Calculated properties

At the DFT-r2SCAN level, AlCuNiTa in F-43m (keeping the TaIrCuAl lattice) shows a calculated band gap of 0.00 eV.
According to TASK, ordered Cd0.5Hg0.5S in R3m (P = 4.5 GPa) has a calculated band gap of 1.20 eV.
At the HSEsol level, BaNiZn in P-6m2 shows a calculated band gap of 0.00 eV.
In the lab, unstrained AlSb (sphalerite, F-43m) shows a band gap of 1.6 eV (298 K). At the DFT-r2SCAN level, wurtzite AlSb in P63mc (-2.25% biaxial strain in the (0001) plane) shows a calculated band gap of 1.25 eV.
At the DFT-HSE06 level, LiY5S8 in I-4 shows a calculated band gap of 2.92 eV.
At the AM05 level, GaAuV4 in Cmmm shows a calculated band gap of 0.00 eV.
According to DFT-PBEsol, Ti6CSb in R-3 has a calculated band gap of 0.00 eV.
When unstrained PtTi3 (A15, Pm-3n) is measured, the band gap is 0 eV (a metal, no gap). According to DFT-HSE06, A15 PtTi3 (ε_biax = +1% in the (111) plane) has a calculated band gap of 0.00 eV.
According to DFT-HSE06, Ru3Ti2Nb in P4/mmm (keeping the ZrTi2Ru3 lattice) has a calculated band gap of 0.00 eV.
In the lab, AlAgS2 (I-42d) shows a band gap of 3.13 eV (single crystal, room-temperature gap). According to SCAN, chalcopyrite AlAgS2 has a calculated band gap of 2.46 eV.
At the DFT-HSE06 level, TaAlSr2O6 in P4/mmm shows a calculated band gap of 2.48 eV.
At the TASK level, GaLiRb2F6 in Fm-3m shows a calculated band gap of 9.15 eV.